hexagonal RbCsSc2S4 [P-6m2, No. 187] was studied in r²SCAN (remark: without LO-TO splitting), where its highest Γ-point phonon frequency equals 366 1/cm.
Within r²SCAN, Ag2HgSiS3Te [Cm] (remark: without LO-TO splitting) is found to have a highest Γ-point phonon frequency of 500 1/cm.
Hg4Se3S [Amm2] (-4.5% uniaxial strain along [010], other dimensions held) was studied in r²SCAN (remark: without LO-TO splitting), where its highest Γ-point phonon frequency equals 253 1/cm.
BaSr3SbBr5 [Imm2] (-0.8% biaxial strain in the (010) plane) was studied in GGA-PBEsol (remark: without LO-TO splitting), where its highest Γ-point phonon frequency equals 154 1/cm.
cubic YScZn2 [Fm-3m, No. 225] was studied in HSE (remark: without LO-TO splitting), where its highest Γ-point phonon frequency equals 189 1/cm.
Rb2AuCuS2 [C2/m] was studied in r²SCAN (remark: without LO-TO splitting), where its highest Γ-point phonon frequency equals 396 1/cm.
Within rVV10, triclinic InBrCl2 [P1, No. 1] (remark: without LO-TO splitting) is found to have a highest Γ-point phonon frequency of 258 1/cm.
tetragonal TiVPd2Si4 [P4/mmm, No. 123] was studied in r²SCAN (remark: without LO-TO splitting), where its highest Γ-point phonon frequency equals 348 1/cm.
tetragonal ZnIn2ZrN4 [I-4, No. 82] (cell parameters taken from ZnSc2ZrN4) was studied in GGA-PBEsol (remark: without LO-TO splitting), where its highest Γ-point phonon frequency equals 703 1/cm.
Within GGA-PBEsol, orthorhombic Cd2HgSTe2 [Imm2, No. 44] (remark: without LO-TO splitting) is found to have a highest Γ-point phonon frequency of 236 1/cm.
rhombohedral KLi2P [R3m, No. 160] was studied in BLYP (remark: without LO-TO splitting), where its highest Γ-point phonon frequency equals 451 1/cm.
SrHfPd2Al [I-4m2] was studied in HSE (remark: without LO-TO splitting), where its highest Γ-point phonon frequency equals 266 1/cm.
Within r²SCAN+D3(BJ), hexagonal AgF2H [P63/mmc, No. 194] (under +4.5% shear between [1-100] and [0001]) (remark: without LO-TO splitting) is found to have a highest Γ-point phonon frequency of 2057 1/cm.
MgSeO4 [Cmcm] was studied in r²SCAN (remark: without LO-TO splitting), where its highest Γ-point phonon frequency equals 962 1/cm.
Within HSE, triclinic In2GaAuO6 [P-1, No. 2] (remark: without LO-TO splitting) is found to have a highest Γ-point phonon frequency of 710 1/cm.
tetragonal YScV2O8 [I-4, No. 82] (under biaxial strain of +1.5% in the (001) plane) was studied in r²SCAN (remark: without LO-TO splitting), where its highest Γ-point phonon frequency equals 830 1/cm.
Within r²SCAN, tetragonal PbSiS4 [I-4, No. 82] (remark: without LO-TO splitting) is found to have a highest Γ-point phonon frequency of 531 1/cm.
Within r²SCAN+D3(BJ), hexagonal GaTe (under +3.6% shear between [11-20] and [1-100]) (remark: without LO-TO splitting) is found to have a highest Γ-point phonon frequency of 288 1/cm. Experiment gives GaTe (P63/mmc) a highest zone-centre phonon of 287 cm⁻¹ (by Raman spectroscopy, on a film).
ZrRu2Ge [Fm-3m] was studied in PET-OMAD-S (machine-learned potential) (remark: without LO-TO splitting), where its highest Γ-point phonon frequency equals 226 1/cm.
rhombohedral BiAsSe3 [R3m, No. 160] (at a pressure of 2 GPa) was studied in MACE-MPA-0+D3(BJ) (machine-learned potential) (remark: without LO-TO splitting), where its highest Γ-point phonon frequency equals 234 1/cm.
Within r²SCAN, rock-salt NbC [Fm-3m, No. 225] (remark: without LO-TO splitting) is found to have a highest Γ-point phonon frequency of 511 1/cm. Experimentally, it has a zone-centre TO phonon of 17 THz (zone-centre optical mode, TO and LO not distinguished).
Within optB88-vdW, H3SBr [R3m] (-3% uniaxial strain along [1-100]) (remark: without LO-TO splitting) is found to have a highest Γ-point phonon frequency of 2182 1/cm.
Within GGA-PBEsol, AcLuS3 [Cmcm] (on the lattice of AcLuSe3) (remark: without LO-TO splitting) is found to have a highest Γ-point phonon frequency of 285 1/cm.
orthorhombic MgHg4SeTe4 [Imm2, No. 44] (at a pressure of 2 GPa) was studied in GAM (remark: without LO-TO splitting), where its highest Γ-point phonon frequency equals 245 1/cm.
trigonal SnGeSiO6 [P312, No. 149] (under biaxial strain of -4.5% in the (0001) plane) was studied in SevenNet-l3i5 (machine-learned potential) (remark: without LO-TO splitting), where its highest Γ-point phonon frequency equals 794 1/cm.
Within r²SCAN, SiGe [R-3m] (+1% biaxial strain in the (11-20) plane) (remark: without LO-TO splitting) is found to have a highest Γ-point phonon frequency of 485 1/cm. In the lab, Si0.5Ge0.5 (diamond-type random alloy, Fd-3m) shows a highest zone-centre phonon of 490 cm⁻¹ (film, 300 K, Raman scattering).
Within WC, trigonal SiC [P3m1, No. 156] (remark: without LO-TO splitting) is found to have a highest Γ-point phonon frequency of 929 1/cm. Experimentally, SiC (3-layer polytype, F-43m) has a highest zone-centre phonon of 795 cm⁻¹ (Raman).
orthorhombic WRh2Cu [Pmmm, No. 47] was studied in PET-MAD-S 1.6 (machine-learned potential) (remark: without LO-TO splitting), where its highest Γ-point phonon frequency equals 224 1/cm.
Within GGA-PBEsol, InSn [P4/mmm] (at 1 GPa) (remark: without LO-TO splitting) is found to have a highest Γ-point phonon frequency of 102 1/cm.
Within r²SCAN, orthorhombic ZnAlPO [Pca21, No. 29] (remark: without LO-TO splitting) is found to have a highest Γ-point phonon frequency of 642 1/cm.
Within GGA-PBEsol, hexagonal Mg5ZnO6 [P-6m2, No. 187] (under biaxial strain of +1% in the (11-20) plane) (remark: without LO-TO splitting) is found to have a highest Γ-point phonon frequency of 601 1/cm.
tetragonal Zn4O3S [I-42m, No. 121] (at a pressure of 8 GPa) was studied in GGA-PBEsol (remark: without LO-TO splitting), where its highest Γ-point phonon frequency equals 537 1/cm.